DFT results

Task: estimate the r²SCAN result for Sc6CrSb2 (space group P-62m).
Answer: average volume per atom 23.0 Å^3/atom

Q: What does r²SCAN give for Mn3Co2RhAs3 (space group Amm2)?
A: The average volume per atom is 13.8 Å^3/atom.

Q: What does r²SCAN give for Ag2Ca2F7 (space group C2/m)?
A: The average volume per atom is 14.9 Å^3/atom.

Q: What does r²SCAN give for MgCaF4 (space group P4/nbm)?
A: The average volume per atom is 12.2 Å^3/atom.

Q: What does r2SCAN+rVV10 give for K2Rh2USe6 (space group C2/m)?
A: The average volume per atom is 25.8 Å^3/atom.

Task: estimate the r2SCAN+rVV10 result for C21H18O (space group P-1).
Answer: average volume per atom 9.1 Å^3/atom

Task: estimate the r2SCAN+U result for NpIn3Cl7 (space group Cm).
Answer: average volume per atom 31.3 Å^3/atom

Q: What does r2SCAN+U give for BaCuPd2F8 (space group P-1)?
A: The average volume per atom is 14.9 Å^3/atom.

Task: estimate the r2SCAN+rVV10 result for Sr2BaGeO (space group P4/mmm).
Answer: average volume per atom 27.2 Å^3/atom

Experimentally, Mg0.5Zn0.5Ag (Fm-3m) has a volume of 16.78 Å³/atom (diffraction).
Q: What does r²SCAN give for ordered Mg0.5Zn0.5Ag (space group Fm-3m)?
A: The average volume per atom is 16.6 Å^3/atom.

Q: What does r2SCAN+rVV10 give for C13H16O5 (space group C2)?
A: The average volume per atom is 8.3 Å^3/atom.

Task: estimate the r2SCAN+U result for SrBiCoRuO6 (space group Pc).
Answer: average volume per atom 12.4 Å^3/atom

Task: estimate the r²SCAN result for SnY3S6 (space group Cmc2_1).
Answer: average volume per atom 23.6 Å^3/atom

Q: What does r²SCAN give for AlAg2Mg3 (space group Fd-3m)?
A: The average volume per atom is 19.0 Å^3/atom.

Q: What does r²SCAN give for InZn2Ca2 (space group Cmmm)?
A: The average volume per atom is 24.1 Å^3/atom.

Q: What does r2SCAN+rVV10 give for HgCuCsSe2 (space group Cmme)?
A: The average volume per atom is 29.1 Å^3/atom.

Task: estimate the r²SCAN result for Al3Cr (space group Pm-3m).
Answer: average volume per atom 14.8 Å^3/atom

Task: estimate the r²SCAN result for SnNb2F11 (space group Ibam).
Answer: average volume per atom 15.3 Å^3/atom

Q: What does r²SCAN give for In5Au6 (space group Cmmm)?
A: The average volume per atom is 21.3 Å^3/atom.

Experimentally, CaZn2(AsO4)2·4H2O (Pc) has a volume of 10.87 Å³/atom (diffraction).
Q: What does r²SCAN give for CaZn2(AsO4)2·4H2O (space group Pc)?
A: The average volume per atom is 10.8 Å^3/atom.

Task: estimate the r²SCAN result for Sr2Zn5Ga3 (space group P-4m2).
Answer: average volume per atom 20.2 Å^3/atom

Q: What does r²SCAN give for ScAgFr2F6 (space group Fm-3m)?
A: The average volume per atom is 18.6 Å^3/atom.

Task: estimate the r2SCAN+U result for NiAg2BaF6 (space group P2_1/c).
Answer: average volume per atom 15.3 Å^3/atom

Task: estimate the r2SCAN+rVV10 result for C8H12Cl2N2O2 (space group P-1).
Answer: average volume per atom 9.5 Å^3/atom

Q: What does r²SCAN give for SnAlAu2La (space group P4/nmm)?
A: The average volume per atom is 22.5 Å^3/atom.

Task: estimate the r²SCAN result for ZnPtPd (space group I4mm).
Answer: average volume per atom 14.3 Å^3/atom

When K3Al4P2O8F9 (P21/m) is measured, the volume is 12.53 Å³/atom (293 K, diffraction).
Task: estimate the r²SCAN result for K3Al4P2O8F9 (space group P2_1/m).
Answer: average volume per atom 12.6 Å^3/atom

Task: estimate the r²SCAN result for AgPt2Se4 (space group P2/m).
Answer: average volume per atom 22.4 Å^3/atom

Task: estimate the r2SCAN+U result for Li2CrVP2O10H2 (space group P-1).
Answer: average volume per atom 9.6 Å^3/atom

Task: estimate the r²SCAN result for Rh7Y4P6 (space group Im-3m).
Answer: average volume per atom 16.0 Å^3/atom

Q: What does r2SCAN+rVV10 give for AcTl3Sb2Te6 (space group C2/m)?
A: The average volume per atom is 35.5 Å^3/atom.

Q: What does r²SCAN give for GaAgSc (space group P-6m2)?
A: The average volume per atom is 18.4 Å^3/atom.